DFT results

## Ge3C in P-4m2
GFN1-xTB (tight binding) results
remark: without LO-TO splitting
highest zone-center phonon: 442 cm-1

## BaSrHfPbO6 in Pmm2
MACE-MPA-0 (machine-learned potential) results
remark: without LO-TO splitting
highest zone-center phonon: 702 cm-1

## tetragonal perovskite BaTiO3
DFT-PBE results
remark: without LO-TO splitting
highest zone-center phonon: 572 cm-1
measured: highest zone-centre phonon 515 cm⁻¹ (single crystal, Raman)

## AlB2-type YB2 in P6/mmm, +2% equibiaxial strain in (0001)
DFT-r2SCAN results
remark: without LO-TO splitting
highest zone-center phonon: 597 cm-1